First-principles data

DFT (PBEsol) predicts that the point defect S_C in TiTaC₂ (space group R3̄m) (25% S substitution) has a mean density of states in a window of roughly ±0.4 eV centred on EF of 0.556 states/eV per atom.
DFT (r2SCAN) gives Pt₂BiSn (space group P6̄m2) a mean density of states in a window of roughly ±0.4 eV centred on EF of 0.401 states/eV per atom.
DFT (PBE) predicts that BaSrPt₂As₂ (space group P3̄m1) (remark: doubtful) has a mean density of states in a window of roughly ±0.4 eV centred on EF of 0.489 states/eV per atom.
DFT (r2SCAN) predicts that the point defect Si_Ge in IrPdGe (space group P4/nmm) (1/8 substitution) has a mean density of states in a window of roughly ±0.4 eV centred on EF of 0.591 states/eV per atom.
LDA+SOC predicts that face-centered cubic palladium (remark: doubtful) has a mean density of states in a window of roughly ±0.4 eV centred on EF of 1.641 states/eV per atom.
DFT (r2SCAN) predicts that the point defect Bi_V (site 2 of 2) in VSiC₂ (space group P3m1) (12.5% Bi substitution) has a mean density of states in a window of roughly ±0.4 eV centred on EF of 0.362 states/eV per atom.
Experimentally, Co3B (Pnma) has an ordered moment of 1.116 μB (for Co, saturation magnetization). DFT (r2SCAN) gives tricobalt boride (space group Pnma) a mean density of states in a window of roughly ±0.4 eV centred on EF of 0.805 states/eV per atom, a degree of spin polarisation around EF of -63.29 % and a maximum spin magnetic moment on a single atom of 1.481 μ_B.
vdW-DF-C09 predicts that the point defect Cᵢ× in dititanium carbide (space group Fd3̄m) (24-atom host supercell) has a mean density of states in a window of roughly ±0.4 eV centred on EF of 0.512 states/eV per atom.
DFT (PBEsol) gives fcc iridium (space group Fm3̄m) a mean density of states in a window of roughly ±0.4 eV centred on EF of 0.942 states/eV per atom.
DFT (PBEsol) gives vanadium at the titanium position in ZrTiInC (space group P6̄m2) (25% V substitution) a mean density of states in a window of roughly ±0.4 eV centred on EF of 0.416 states/eV per atom.
MS2 gives fcc aluminum (remark: doubtful) a mean density of states in a window of roughly ±0.4 eV centred on EF of 0.371 states/eV per atom.
DFT (PBE) predicts that scandium nitride (space group I4/mmm) (biaxially strained by -1% in the (001) plane) has a mean density of states in a window of roughly ±0.4 eV centred on EF of 0.036 states/eV per atom.